Calculated properties

PtTlF6 (space group C2/m) was studied in optB88-vdW, where its enthalpy of formation equals -1.72 eV per atom.
Within HSE06 hybrid DFT, Si3GeSn2 (space group I-4m2) is found to have a computed min. direct gap of 0.917 eV.
Measurements on NiTa2O6 (P42/mnm) find a volume of 11.33 Å³/atom (diffraction). NiTa₂O₆ (space group C2/m) was studied in DFT (PBEsol), where its volume equals 11.9 Å³/atom.
Within HSE06 hybrid DFT, Ti₂RuMoC₄ (space group P2/m) is found to have a computed band-gap energy of 0.00 eV.
Nb₄ZnC₂S (space group P6̄m2) was studied in SevenNet-0 (machine-learned potential) (remark: without LO-TO splitting), where its highest Γ-point phonon frequency equals 489 cm^-1.
CoGa₂Se₄ (space group I4̄2m) (ε_biax = +1.5% in the (001) plane) was studied in DFT-LDA, where its highest spin moment of any atom equals 2.038 μB.
SbInSe₂ (space group Cm) was studied in r2SCAN meta-GGA, where its computed min. direct gap equals 0.626 eV.
Within DFT (PBEsol), AgCu₆Si (space group P6̄m2) is found to have an enthalpy of formation of -0.01 eV per atom.
Within r2SCAN meta-GGA, ilmenite-type ZnSiO3 (space group R-3) is found to have a frequency of the lowest Γ-point optical mode (negative values denote imaginary frequencies) of 147.6 cm^-1.
Sr2AlNbO6 (space group Fm-3m) (+3% uniaxial strain along [111]) was studied in DFT (PBEsol) (remark: without LO-TO splitting), where its highest Γ-point phonon frequency equals 819 cm^-1.
BaPd₂Ge (space group R3̄m) was studied in SevenNet-l3i5 (machine-learned potential), where its enthalpy of formation equals -0.66 eV per atom.
Within r²SCAN+rVV10, Cs₂AlVTe₄ (space group C2) (remark: doubtful) is found to have a hole conductivity effective mass (directional harmonic mean) of 1.615 mₑ.